Computed values

According to r²SCAN, Ti₆BP₂ (P-62m, #189) (remark: metallic, and in good metals electrons carry most of the heat) has a Wiedemann–Franz estimate of κ_e at T = 300 K of 29 W/m·K, a B/G of 1.42, a compressional wave velocity of 8.31 km s⁻¹, a shear wave velocity of 5.01 km s⁻¹, an average sound velocity of 5.54 km s⁻¹, a characteristic Debye temperature Θ of 684 K and a minimum lattice thermal conductivity of 1.8 W/m·K. According to r²SCAN, HfNb₁₅ (Pm-3m, #221) (remark: metallic, and in good metals electrons carry most of the heat) has a Wiedemann–Franz estimate of κ_e at T = 300 K of 21 W/m·K, a B/G of 7.26, a compressional wave velocity of 4.72 km s⁻¹, a shear wave velocity of 1.61 km s⁻¹, an average sound velocity of 1.83 km s⁻¹, a characteristic Debye temperature Θ of 207 K and a minimum lattice thermal conductivity of 0.64 W/m·K. At the r²SCAN level, CaRu₂GeP (I4mm, #107) (remark: metallic, and in good metals electrons carry most of the heat) shows a Wiedemann–Franz estimate of κ_e at T = 300 K of 27 W/m·K, a B/G of 1.66, a compressional wave velocity of 5.66 km s⁻¹, a shear wave velocity of 3.27 km s⁻¹, an average sound velocity of 3.63 km s⁻¹, a characteristic Debye temperature Θ of 421 K and a minimum lattice thermal conductivity of 1.0 W/m·K. At the r²SCAN level, α-aluminum (remark: metallic, and in good metals electrons carry most of the heat) shows a Wiedemann–Franz estimate of κ_e at T = 300 K of 340 W/m·K, a B/G of 2.15, a compressional wave velocity of 7.33 km s⁻¹, a shear wave velocity of 3.93 km s⁻¹, an average sound velocity of 4.39 km s⁻¹, a characteristic Debye temperature Θ of 519 K and a minimum lattice thermal conductivity of 1.3 W/m·K. Experiment gives it a longitudinal speed of sound of 6300 m/s (typical value), a transverse speed of sound of 3100 m/s (fcc, 293 K), a mean speed of sound of 3.42 km/s (Debye average of CRC Handbook measured speeds) and a Debye temperature of 428 K (fcc). At the r²SCAN level, Ta5N6 (P63/mcm) (remark: metallic, and in good metals electrons carry most of the heat) shows a Wiedemann–Franz estimate of κ_e at T = 300 K of 5.3 W/m·K, a B/G of 1.73, a compressional wave velocity of 6.36 km s⁻¹, a shear wave velocity of 3.63 km s⁻¹, an average sound velocity of 4.03 km s⁻¹, a characteristic Debye temperature Θ of 540 K and a minimum lattice thermal conductivity of 1.5 W/m·K. At the r²SCAN level, TiCu5 (F-43m) (remark: metallic, and in good metals electrons carry most of the heat) shows a Wiedemann–Franz estimate of κ_e at T = 300 K of 11 W/m·K, a B/G of 2.33, a compressional wave velocity of 5.54 km s⁻¹, a shear wave velocity of 2.90 km s⁻¹, an average sound velocity of 3.24 km s⁻¹, a characteristic Debye temperature Θ of 416 K and a minimum lattice thermal conductivity of 1.2 W/m·K. According to r²SCAN, Ti₄RhAg (P4/mmm, #123) (remark: metallic, and in good metals electrons carry most of the heat) has a Wiedemann–Franz estimate of κ_e at T = 300 K of 30 W/m·K, a B/G of 2.16, a compressional wave velocity of 5.78 km s⁻¹, a shear wave velocity of 3.10 km s⁻¹, an average sound velocity of 3.46 km s⁻¹, a characteristic Debye temperature Θ of 407 K and a minimum lattice thermal conductivity of 1.0 W/m·K. At the r²SCAN level, Y₃Mg₂Ag (P4/mmm, #123) (remark: metallic, and in good metals electrons carry most of the heat) shows a Wiedemann–Franz estimate of κ_e at T = 300 K of 15 W/m·K, a B/G of 1.94, a compressional wave velocity of 4.37 km s⁻¹, a shear wave velocity of 2.42 km s⁻¹, an average sound velocity of 2.69 km s⁻¹, a characteristic Debye temperature Θ of 269 K and a minimum lattice thermal conductivity of 0.58 W/m·K. According to r²SCAN, HfAgGa₂ (P4/mmm, #123) (remark: metallic, and in good metals electrons carry most of the heat) has a Wiedemann–Franz estimate of κ_e at T = 300 K of 52 W/m·K, a B/G of 2.11, a compressional wave velocity of 4.34 km s⁻¹, a shear wave velocity of 2.34 km s⁻¹, an average sound velocity of 2.61 km s⁻¹, a characteristic Debye temperature Θ of 301 K and a minimum lattice thermal conductivity of 0.75 W/m·K. According to r2SCAN+rVV10, 1T-silicon ditelluride (remark: metallic, and in good metals electrons carry most of the heat) has an electron thermal conductivity at 300 K via the Wiedemann–Franz relation (PBEsol including spin–orbit interaction) of 11 W/m·K, a B/G of 2.80, a compressional wave velocity of 2.93 km s⁻¹, a shear wave velocity of 1.44 km s⁻¹, an average sound velocity of 1.62 km s⁻¹, a characteristic Debye temperature Θ of 159 K and a minimum lattice thermal conductivity of 0.35 W/m·K. At the r²SCAN level, Y₂Rh₃Cu (R-3m, #166) (remark: metallic, and in good metals electrons carry most of the heat) shows a Wiedemann–Franz estimate of κ_e at T = 300 K of 25 W/m·K, a B/G of 2.99, a compressional wave velocity of 4.92 km s⁻¹, a shear wave velocity of 2.37 km s⁻¹, an average sound velocity of 2.66 km s⁻¹, a characteristic Debye temperature Θ of 307 K and a minimum lattice thermal conductivity of 0.81 W/m·K. According to r²SCAN, SrRh₄Si₃ (P4/mmm, #123) (remark: metallic, and in good metals electrons carry most of the heat) has a Wiedemann–Franz estimate of κ_e at T = 300 K of 45 W/m·K, a B/G of 1.56, a compressional wave velocity of 5.11 km s⁻¹, a shear wave velocity of 3.01 km s⁻¹, an average sound velocity of 3.33 km s⁻¹, a characteristic Debye temperature Θ of 389 K and a minimum lattice thermal conductivity of 0.95 W/m·K. According to r²SCAN, Sc₃SnB (Pm-3m, #221) (remark: metallic, and in good metals electrons carry most of the heat) has a Wiedemann–Franz estimate of κ_e at T = 300 K of 13 W/m·K, a B/G of 1.18, a compressional wave velocity of 6.55 km s⁻¹, a shear wave velocity of 4.14 km s⁻¹, an average sound velocity of 4.55 km s⁻¹, a characteristic Debye temperature Θ of 499 K and a minimum lattice thermal conductivity of 1.1 W/m·K. At the r²SCAN level, LaYRu₂Si₂ (P4mm, #99) (remark: metallic, and in good metals electrons carry most of the heat) shows a Wiedemann–Franz estimate of κ_e at T = 300 K of 9.3 W/m·K, a B/G of 1.71, a compressional wave velocity of 4.82 km s⁻¹, a shear wave velocity of 2.76 km s⁻¹, an average sound velocity of 3.07 km s⁻¹, a characteristic Debye temperature Θ of 334 K and a minimum lattice thermal conductivity of 0.77 W/m·K. According to r²SCAN, CaRhSi (P4/nmm, #129) (remark: metallic, and in good metals electrons carry most of the heat) has a Wiedemann–Franz estimate of κ_e at T = 300 K of 39 W/m·K, a B/G of 1.46, a compressional wave velocity of 5.51 km s⁻¹, a shear wave velocity of 3.29 km s⁻¹, an average sound velocity of 3.64 km s⁻¹, a characteristic Debye temperature Θ of 403 K and a minimum lattice thermal conductivity of 0.93 W/m·K. According to r²SCAN, ZrNiAl-type LaPdSn (remark: metallic, and in good metals electrons carry most of the heat) has a Wiedemann–Franz estimate of κ_e at T = 300 K of 16 W/m·K, a B/G of 2.14, a compressional wave velocity of 4.12 km s⁻¹, a shear wave velocity of 2.21 km s⁻¹, an average sound velocity of 2.47 km s⁻¹, a characteristic Debye temperature Θ of 255 K and a minimum lattice thermal conductivity of 0.57 W/m·K.